Calculated properties

compound; symmetry; system; experiment; theory; remark; result
Al3InAsSb3; Pm; -; -; DFT-HSE06; -; V/N 29 Å3/atom
rocksalt gallium nitride; -; +2% uniaxial deformation along [001]; unstrained GaN (P63mc): volume = 11.52 Å³/atom (diffraction); DFT-r2SCAN; -; V/N 9 Å3/atom
Rb2InBiBr5Cl; P1; -; -; DFT-r2SCAN; -; conduction-band effective mass 0.43 m_0
ZnNaCs2F6; Fm-3m; 8 GPa; -; DFT-r2SCAN; -; softest optical mode frequency at q = 0 (negative if unstable) 91.60 1/cm
GaAlZr4; I422; -; -; DFT-PBEsol; -; "softest optical mode frequency at q = 0 (negative if unstable) 91.38 1/cm; phonon-limited in-plane resistivity ρab at 300 K 58.58 micro-ohm cm; c-axis resistivity due to electron-phonon scattering at 300 K 34.20 micro-ohm cm; dimensionless electron–phonon coupling λel-ph 0.515; electron mean free path λ (300 K) 3.169 nm"
Ru2SrGeAs; I4mm; +2% (001) biaxial strain; -; PET-OMat-S (machine-learned potential); -; softest optical mode frequency at q = 0 (negative if unstable) 101.5 1/cm
BiRbK2F6; R3; -; -; DFT-r2SCAN; -; "softest optical mode frequency at q = 0 (negative if unstable) 79.86 1/cm; average high-frequency dielectric constant 2.111; long-wavelength index of refraction (isotropic average) 1.453; double refraction (ne − no) -0.018"
ZrPdAg; I4mm; -; -; DFT-PBEsol; -; B0 150 GPa
InTe; Fm-3m; -; volume = 29.22 Å³/atom (diffraction); DFT-r2SCAN; -; V/N 30 Å3/atom
AlInCdO4; Imma; in the MgInAlO4 lattice; -; DFT (LDA); -; calculated band-gap energy 1.8 eV
Al2GaB2N5; Imm2; -; -; PET-OMAD-S (machine-learned potential); -; "softest optical mode frequency at q = 0 (negative if unstable) 150.8 1/cm; mean κ_lat (T = 300 K) 73.45 W/m-K; average lattice thermal conductivity of the isotopically pure crystal at 300 K 76.72 W/m-K"
SnPt2HfCa; I-4m2; in the CaTiPt2Sn lattice; -; DFT-HSE06; without LO-TO splitting; highest-frequency Γ mode without LO–TO splitting 212 1/cm
MgAl2SiO6; R-3; -; -; RPA@r2SCAN; -; formation enthalpy -3.1 eV per atom
bismuth oxysulfide; P-3m1; -2% (0001) biaxial strain; -; DFT-HSE06; -; "calculated Eg^dir 2.960 eV; strain energy Es 7.691 meV/atom; mean in-plane stress σ∥ (positive = tensile) -3.305 GPa"
MgSr5Se4S2; C2/m; -; -; PET-MAD-S 1.6 (machine-learned potential); doubtful: the cell and its end members may not have kept one structure; energy relative to the composition-weighted average of Sr5MgS6 and Sr5MgSe6 in their C2/m forms 7.675 meV/atom
In2PSb; R3m; -; -; DFT-r2SCAN; -; formation enthalpy -0.2 eV per atom